CaMgSn2Al in No. 119 | optB88-vdW | volume: 26.6 Å³ per atom
cubic BaTiO3 in Pm-3m | DFT-r2SCAN | volume: 12.8 Å³ per atom; vs lab value: volume 13.14 Å³/atom (298 K, diffraction)
NaCl-type yttrium monoselenide | DFT-r2SCAN | density of states within about 0.2 eV of the Fermi level: 0.484 states/eV per atom | mean Fermi velocity: 8.772 10⁵ m/s
Cu3O2 in R-3m | MACE-MPA-0 (machine-learned potential) | shear modulus (Hill average): 10.30 GPa | Young's modulus (Hill average): 27.86 GPa | elastic constant C11: 55.11 GPa | elastic constant C12: 34.94 GPa | elastic constant C13: 21.09 GPa | elastic constant C33: 34.70 GPa
C2Si3 in No. 74, under 1.5 GPa pressure | DFT-PBEsol (remark: doubtful) | density of states within about 0.2 eV of the Fermi level: 0.218 states/eV per atom
cadmium silicon arsenide (CdSiAs2) in No. 38 | DFT (LDA) (remark: doubtful: it includes the strain energy of another functional's geometry) | energy relative to the I-42d order: 127.0 meV/atom
La2SnBr2 in No. 164 | r2SCAN+D3(BJ) | electron effective mass: 0.33 electron masses
ReFe2Si3 in Cmmm | PET-OMat-S (machine-learned potential) | bulk modulus: 169 GPa
CaCoGe in P4/nmm, at 6 GPa | HISS | density of states within about 0.2 eV of the Fermi level: 0.311 states/eV per atom | shear modulus (Hill average): 62.96 GPa | Young's modulus (Hill average): 156.3 GPa | elastic constant C11: 226.1 GPa | elastic constant C12: 44.22 GPa | elastic constant C13: 60.95 GPa
Mg2TiO4 in Imma | DFT-PBEsol | volume: 10.7 Å³ per atom
Ag3Sn5 in No. 8 | DFT-r2SCAN | density: 7.910 g/cm³ | mean distance to the nearest neighbour: 2.897 Å | lattice constant a: 17.99 Å | lattice constant b: 3.287 Å | lattice constant c: 6.515 Å | β of the conventional cell: 91.20 °
Pt6FeIr in No. 164, constrained to the Rh6FeIr lattice | DFT-r2SCAN | magnetic moment: 0.69 μB per atom
manganese mononitride (MnN) in No. 139, ε_biax = -2% in the (100) plane | DFT-PBEsol | lattice constant c: 3.958 Å | density: 6.921 g/cm³ | mean distance to the nearest neighbour: 1.979 Å | shortest distance from N to its first shell of neighbours: 1.979 Å | longest distance from N to its first shell of neighbours: 2.045 Å | strain normal to the (100) plane: 1.314 %; vs lab value: unstrained MnN (I4/mmm): a = 2.994, c = 4.175 Å (synchrotron powder X-ray diffraction)
alpha-boron oxide | DFT-r2SCAN | lattice constant a: 4.347 Å | lattice constant c: 8.355 Å | density: 2.537 g/cm³ | mean distance to the nearest neighbour: 1.368 Å | shortest distance from B to its first shell of neighbours: 1.366 Å | longest distance from B to its first shell of neighbours: 1.374 Å; vs lab value: a = 4.336, c = 8.34 Å, density 2.56 g/cm³ (B2O3-I (hexagonal))
RbCrTeO6 in P312, at 10 GPa | PBEsol+DMFT | largest lasting moment of a d shell in the paramagnet: 1.008 μB | largest instantaneous moment of a d shell: 1.831 μB | mass enhancement of the quasiparticles: 3.752
potassium hexachlorocadmate (K4CdCl6) in No. 167 | MACE-MPA-0 (machine-learned potential) | volume: 30.4 Å³ per atom; vs lab value: volume 27.64 Å³/atom (diffraction)
C6Cl4O6Ru2 in C2/m, at 2 GPa | rVV10 | volume: 16.4 Å³ per atom
CuPb5 in No. 123 | DFT-PBEsol | theoretical band gap: 0.00 eV
In2Al3N5 in No. 12, ε_biax = -1% in the (001) plane | DFT-r2SCAN | lattice constant a: 9.968 Å | lattice constant b: 3.011 Å | lattice constant c: 7.581 Å | density: 6.318 g/cm³ | mean distance to the nearest neighbour: 2.054 Å | shortest distance from Al to its first shell of neighbours: 1.988 Å
HgZnSn2Sb4 in No. 39 | DFT-r2SCAN | formation energy: -0.03 eV per atom
Ga4AlAsP4 in No. 44, sheared by +2.25% between the [100] and [010] axes | DFT-r2SCAN (remark: doubtful) | electron effective mass: 0.36 electron masses
Al3Se2S in No. 15 | PET-MAD-S 1.6 (machine-learned potential) | formation energy: -0.55 eV per atom
Hf2CrSi2 in C2/m, spins alternating (010) planes | DFT-PBEsol | magnetic moment: 0.00 μB per atom
W3MoO12 in No. 107 | DFT-HSE06 | lattice constant a: 7.468 Å | lattice constant c: 7.989 Å | density: 6.257 g/cm³ | mean distance to the nearest neighbour: 1.805 Å | shortest distance from Mo to its first shell of neighbours: 1.698 Å | longest distance from Mo to its first shell of neighbours: 1.884 Å